Simulation summary

Formula & Symmetry & System & Theory & Theoretical band gap [eV] & experimental value \\
\hline
Cd3SnSe4 & I-42m & +2% uniaxial strain along [100] & PBEsol & 0.86 & - \\
MoSiGe & P3_212 & - & LDA & 0.00 & - \\
ordered Sn0.75Si0.25O2 & Immm & - & HSE06 & 3.40 & - \\
ordered Hf0.5Ti0.5O2 & P2/c & - & HSEsol & 4.36 & Hf0.5Ti0.5O2 (orthorhombic, Pbcn): optical gap 3.42 eV (film, as deposited, indirect allowed transition, XPS Hf:Ti 0.48:0.52, optical absorption) \\
cadmium(II) selenide & R3m & - & SCAN+rVV10 & 0.96 & CdSe (phase not stated): band gap 1.74 eV (direct, approximate) \\
strontium nickel copper antimonide (Sr2NiCuSb2) & P-6m2 & (0001) biaxial strain, ε = +2.4% & r2SCAN & 0.00 & - \\
Cd4S2SeTe & I-42m & - & M06-SX & 1.59 & - \\
Y2Ge2O7 & C2/m & -1% biaxial strain in the (001) plane & HSE06 & 6.01 & - \\
potassium gadolinium telluride (KGdTe2) & R-3m & - & r2SCAN0 & 2.52 & - \\
hexagonal InGaO3 & P63/mmc & -0.75% uniaxial strain along [11-20] & r2SCAN & 2.23 & unstrained InGaO3 (β-Ga2O3 type, C2/m): band gap 3.3 eV (approximate) \\
GePb2Si2C4Sn & P1 & uniaxial [001] strain of -1% & DD-PBE0 & 1.04 & - \\
scandium gallium nitride (Sc6GaN7) & I4/mmm & - & N12 & 0.00 & - \\
cobalt barium iodide (CoBa2I6) & C2/m & - & HSE06 & 2.02 & - \\
barium magnesium bismuth fluoride (BaMgBiF) & P4/nmm & (001) biaxial strain, ε = -1% & HSE06 & 1.53 & unstrained BaMgBiF (LaOAgS-type (1111) tetragonal, P4/nmm): band gap 0.9 eV (powder, diffuse reflectance) \\
magnesium lutetium oxide (MgLu3O) & Pm-3m & (111) biaxial strain, ε = +2% & HSE06 & 0.00 & - \\
cesium gold iodide (Cs3Au2I) & P4/mmm & - & HSE06 & 1.98 & - \\
Al6As5Sb & P-4m2 & - & evGW0@PBEsol & 1.68 & - \\
titanium copper boride (TiCuB) & Cmcm & - & r2SCAN+SOC & 0.00 & - \\
Hg2Mn2S3Te & Pm & - & HSE06 & 0.68 & - \\
α-cristobalite germanium oxide & - & uniaxial [100] strain of +0.75% & HSE06 & 5.54 & unstrained GeO2 (rutile, P42/mnm): band gap 4.68 eV (10 K, optical absorption) \\
InAl3P2As2 & Pmm2 & lattice fixed to that of GaAl3P2As2 & RS-DDH & 1.96 & - \\
BaMgAu2In2 intermetallic & P-3m1 & - & r2SCAN+SOC & 0.00 & - \\
titanium tin oxide (Ti3SnO8) & C222 & - & RS-DDH & 4.04 & - \\
Ir2Ni intermetallic & P-3m1 & - & PBEsol+SOC & 0.00 & - \\
mercury gallium sulfide (HgGaS2) & I4/mcm & - & sX-LDA & 0.00 & - \\
CsGaS2-mC16 & - & - & evGW@r2SCAN & 5.66 & - \\
ordered In1.5Al0.5Se3 & Cm & - & HSE06+D3(BJ) & 1.04 & - \\
SrMg2InSn intermetallic & I4mm & +1.8% [110]/[001] shear strain & HISS+SOC & 0.00 & - \\
inverse perovskite Ca3SnO & - & uniaxial [111] strain of -1.5% & HSE06 & 0.41 & - \\
NaBaAgSnTe4 & I-4 & - & r2SCAN & 0.85 & - \\
K4Cu4SeS3 & Imm2 & under biaxial strain of +2.4% in the (010) plane, other dimensions fixed & r2SCAN & 0.63 & - \\
MgGa2Se4 & P-42m & - & PBEsol+D3(BJ)-ATM & 1.30 & MgGa2Se4 (defect chalcopyrite-like, tetragonal, I-4): band gap 2.96 eV (powder, 300 K, UV-Vis-NIR diffuse reflectance) \\